hexagonal NaNbSe2 (space group P-6m2) was studied in HISS+SOC, where its calculated Eg (direct) equals 1.437 eV, its Hill-averaged shear modulus GH equals 40.87 GPa, its Young's modulus (Voigt–Reuss–Hill average) equals 103.1 GPa, its elastic stiffness coefficient c11 equals 150.1 GPa, its elastic stiffness coefficient c12 equals 43.01 GPa and its elastic stiffness coefficient c13 equals 31.93 GPa. trigonal Zn3Mn3Se2Te4 (space group P3m1) was studied in HSE06 hybrid DFT (remark: doubtful: the run may have ended in a false, metastable or unconverged electronic or spin state), where its calculated band gap equals 0.56 eV. Within DFT-LDA, monoclinic SnNbPt2Se8 (space group P2/m) (remark: doubtful: it includes the strain energy of another functional's geometry) is found to have an E_f of -0.40 eV atom⁻¹. orthorhombic VWMo2Se8 (space group Imm2) was studied in vdW-DF-cx (remark: doubtful: it includes the strain energy of another functional's geometry), where its E_f equals -0.62 eV atom⁻¹. Within MACE-MPA-0 (machine-learned potential), AlB4P5 (space group Imm2) is found to have a mean atomic volume of 13.0 Å³/atom. Within r²SCAN+D3(BJ)-ATM, tetragonal C24H20Si (space group P-42_1c) (+1% biaxial strain in the (110) plane) is found to have a mean atomic volume of 9.7 Å³/atom. Experimentally, unstrained C24H20Si (P-421c) has a volume of 10.29 Å³/atom (293 K, diffraction). monoclinic ordered SnCd0.5Hg0.5Se2 (space group P2/m) (on the lattice of Sn2CdHgS4) was studied in BLYP, where its density of electronic states g(E) within roughly 0.2 eV on either side of the Fermi level equals 0.191 states/eV per atom. Within TM, Hf4Ir2Co (space group R-3m) (remark: doubtful: it includes the strain energy of another functional's geometry) is found to have an E_f of -0.62 eV atom⁻¹. rhombohedral H6SeSBr2 (space group R3m) (-0.5% biaxial strain in the (0001) plane) was studied in HSE06+D3, where its calculated Eg (direct) equals 5.583 eV and its directional harmonic mean hole mass ⟨1/mh*⟩⁻¹ equals 0.798 m₀. tetragonal In2GeO2 (space group I4/mmm) was studied in AM05, where its density of electronic states g(E) within roughly 0.2 eV on either side of the Fermi level equals 0.463 states/eV per atom. cubic Li2AuSb (space group F-43m) (+1.5% uniaxial strain along [110], other dimensions held) was studied in DFT (PBEsol), where its avg. NN distance rNN equals 2.815 Å, its smallest first-neighbour distance of gold equals 2.811 Å and its maximum first-shell Au–neighbour separation r_max equals 2.853 Å. Within rev-vdW-DF2, orthorhombic oxygen difluoride (space group Pnma) (at 2 GPa) (remark: doubtful) is found to have a directional harmonic mean hole mass ⟨1/mh*⟩⁻¹ of 4.080 m₀. Within SCAN, SrSnHf2O6 (space group R3) is found to have a calculated Eg (direct) of 3.403 eV. Within HSE06 hybrid DFT, TiNi4Zn2Ge (space group P4/mmm) (P4/mmm order with 33% unlike pairs) is found to have a density of electronic states g(E) within roughly 0.4 eV on either side of the Fermi level of 0.444 states/eV per atom. monoclinic Ba2Ca2Cu4BiSb3 (space group Cm) was studied in PET-MAD-S 1.6 (machine-learned potential), where its E_f equals -0.78 eV atom⁻¹. orthorhombic WV2C (space group Cmcm) was studied in PET-OMat-S (machine-learned potential), where its bulk modulus equals 292 GPa.